{"formula": "tetragonal zinc(II) oxide", "sg": "P4_2/mmc, No. 131", "xc": "AM05", "V/N [Å3/atom]": 12, "experiment": "ZnO (P63mc): volume 11.90 Å³/atom (293 K, diffraction)"}
{"formula": "wurtzite magnesium telluride", "sg": "P6_3mc, No. 186", "case": "+2.4% biaxial strain in (11-20), no Poisson relaxation", "xc": "PBE", "elastic strain energy [meV atom⁻¹]": 9.038, "mean in-plane stress σ_∥ (positive = tensile) [GPa]": 1.693}
{"formula": "trigonal ordered Mg0.25Cd0.25Zn0.5O", "sg": "P3m1, No. 156", "case": "+0.75% strain applied along the [11-20] axis", "xc": "SevenNet-0+D3(BJ) (machine-learned potential)", "V/N [Å3/atom]": 13}
{"formula": "hexagonal TiSiC2", "sg": "P6_3mc, No. 186", "case": "+2% (0001) biaxial strain", "xc": "PBE", "perpendicular strain ε_⊥ along the (0001) normal [%]": -1.890}
{"formula": "triclinic Li2BiAsF12", "sg": "P-1, No. 2", "case": "+0.5% strain applied along the [001] axis", "xc": "PBE", "unit-cell edge length a [Å]": 5.280, "length of lattice vector b [Å]": 5.491, "unit-cell parameter c [Å]": 9.204, "mass density [g/cm³]": 3.920, "average nearest-neighbor distance ⟨d_NN⟩ [Å]": 1.914, "minimum distance from Li to its nearest neighbors [Å]": 2.007}
{"formula": "trigonal Se", "sg": "P3121", "case": "+1% biaxial strain in the (0001) plane", "xc": "r2SCAN+D3(BJ)", "unit-cell parameter c [Å]": 5.000, "mass density [g/cm³]": 4.762, "average nearest-neighbor distance ⟨d_NN⟩ [Å]": 2.380, "minimum distance from Se to its nearest neighbors [Å]": 2.380, "d_max from Se to its first coordination shell [Å]": 2.380, "perpendicular strain ε_⊥ along the (0001) normal [%]": -0.455, "experiment": "unstrained Se (gray, hexagonal, P3121): a = 4.364, c = 4.959 Å; unstrained Se (hexagonal (metallic), P3121): density 4.79 g/cm³"}
{"formula": "rhombohedral scandium gallium aluminum oxide (ScGa2AlO6)", "sg": "R3, No. 146", "case": "-1.5% (0001) biaxial strain", "xc": "PBEsol", "conduction-band effective mass [mₑ]": 0.39}
{"formula": "rhombohedral Mg2AsBr", "sg": "R3m, No. 160", "case": "at 6 GPa", "xc": "PET-OMat-S (machine-learned potential)", "V/N [Å3/atom]": 25}
{"formula": "SnGeSe2", "sg": "R-3m", "case": "-1.2% biaxial strain in the (0001) plane", "xc": "PBE", "elastic strain energy [meV atom⁻¹]": 2.045, "mean in-plane stress σ_∥ (positive = tensile) [GPa]": -1.065}
{"formula": "rhombohedral silver bismuth oxide (AgBiO2)", "sg": "R-3m, No. 166", "xc": "PBE", "V/N [Å3/atom]": 16}
{"formula": "tetragonal strontium hafnate", "xc": "PBE", "enthalpy of formation [eV/atom]": -3.3, "experiment": "SrHfO3 (monoclinic): formation enthalpy -1827 kJ/mol"}
{"formula": "rhombohedral ordered Ge0.125Si0.875C", "sg": "R3m, No. 160", "xc": "PBE", "hole effective mass (harmonic mean over directions) [mₑ]": 0.613}
{"formula": "ScRuCd2", "sg": "Fm-3m", "xc": "PBE", "calculated E_g [eV]": 0.0}
{"formula": "wurtzite CdTe", "sg": "P63mc", "xc": "PBEsol", "V/N [Å3/atom]": 34, "experiment": "CdTe (F-43m): volume 34.01 Å³/atom (diffraction)"}
{"formula": "GeS", "case": "sheet, +1.5% biaxial strain in its plane", "xc": "PBEsol", "electron affinity χ [eV]": 3.3}
{"formula": "trigonal ordered Ga0.5Al0.5N", "sg": "P3m1, No. 156", "case": "-1.5% (11-20) biaxial strain", "xc": "r²SCAN", "V/N [Å3/atom]": 11}
{"formula": "indium monotelluride", "case": "isolated sheet, ε_biax = -1% in plane", "xc": "HSE03", "electron affinity χ [eV]": 3.7}
{"formula": "trigonal WTeReS9", "sg": "P3m1, No. 156", "xc": "PBE", "remark": "doubtful: it includes the strain energy of another functional's geometry", "enthalpy of formation [eV/atom]": 0.2}
{"formula": "monoclinic ordered MgGe0.5Si0.5N2", "sg": "Pc, No. 7", "case": "-1% strain applied along the [100] axis", "xc": "PET-OMAD-S (machine-learned potential)", "V/N [Å3/atom]": 11}
{"formula": "orthorhombic Ag-Cu-Sn compound Ag11CuSn4", "sg": "Pmm2, No. 25", "case": "+1.2% (001) biaxial strain", "xc": "revTPSS", "remark": "doubtful: the k-mesh, or the interpolation on it, may be too coarse", "DOS near E_F (about ±0.4 eV) [states/eV per atom]": 0.253}
{"formula": "tetragonal Cu-Fe-Pt-Ni compound CuFePt3Ni3", "sg": "P-4m2, No. 115", "xc": "RPBE", "DOS near E_F (about ±0.2 eV) [states/eV per atom]": 0.826, "spin polarization near E_F [%]": -40.45, "maximum spin magnetic moment on a single atom [μB]": 3.103}
{"formula": "CdHgSTe", "sg": "P3m1", "case": "+0.5% uniaxial strain along [0001]", "xc": "PBEsol", "calculated E_g [eV]": 0.0}
{"formula": "Rb2TlBiCl6", "sg": "Fm-3m", "xc": "HSE06@PBE", "calculated smallest direct gap [eV]": 2.377}
{"formula": "hafnium zirconium tin selenide (HfZrSnSe6)", "case": "isolated sheet", "xc": "r2SCAN+rVV10", "remark": "doubtful: it includes the strain energy of another functional's geometry", "enthalpy of formation [eV/atom]": -1.1}
{"formula": "orthorhombic platinum zinc arsenide (Pt3Zn3As2)", "sg": "Pmm2, No. 25", "xc": "MACE-MPA-0 (machine-learned potential)", "enthalpy of formation [eV/atom]": -0.2}
{"formula": "gallium(II) telluride", "case": "isolated sheet, ε_biax = +2.4% in plane", "xc": "PBEsol", "electron affinity χ [eV]": 3.9}
{"formula": "Ta", "sg": "Im-3m", "xc": "LDA", "V/N [Å3/atom]": 17, "experiment": "volume 18.01 Å³/atom (diffraction)"}
{"formula": "trigonal Co-Cu-Sn compound Co5CuSn6", "sg": "P-3m1, No. 164", "xc": "LDA", "mass density [g/cm³]": 9.098, "average nearest-neighbor distance ⟨d_NN⟩ [Å]": 2.524, "unit-cell edge length a [Å]": 3.865, "unit-cell parameter c [Å]": 15.11, "average nearest-neighbor distance at the 8-coordinate Co site [Å]": 2.540}
{"formula": "monoclinic NbS2Cl2", "sg": "C2/m, No. 12", "case": "-2.4% strain along the [100] axis, no transverse cell relaxation", "xc": "PBE+D3(BJ)", "remark": "doubtful", "hole effective mass (harmonic mean over directions) [mₑ]": 2.139}
{"formula": "antimony(III) telluride", "case": "isolated sheet, ε_biax = -0.5% in plane", "xc": "HSE06@PBE", "VBM depth below vacuum [eV]": 4.8}
{"formula": "BiSbSe3", "case": "sheet, -2% biaxial strain in its plane", "xc": "HSE06", "remark": "doubtful: the step to a band edge, which was taken from another method's bands, may not hold here", "calculated E_g [eV]": 1.2}
{"formula": "B8 ferrous oxide", "xc": "r²SCAN", "DOS near E_F (about ±0.2 eV) [states/eV per atom]": 0.667, "mean carrier speed at the Fermi energy [10⁵ m/s]": 2.054, "maximum spin magnetic moment on a single atom [μB]": 3.518, "experiment": "FeO (Fm-3m): ordered moment 4.03 μB (for Fe, for the composition Fe₀.₉₉O, at 8 K, by neutron diffraction, on a powder)"}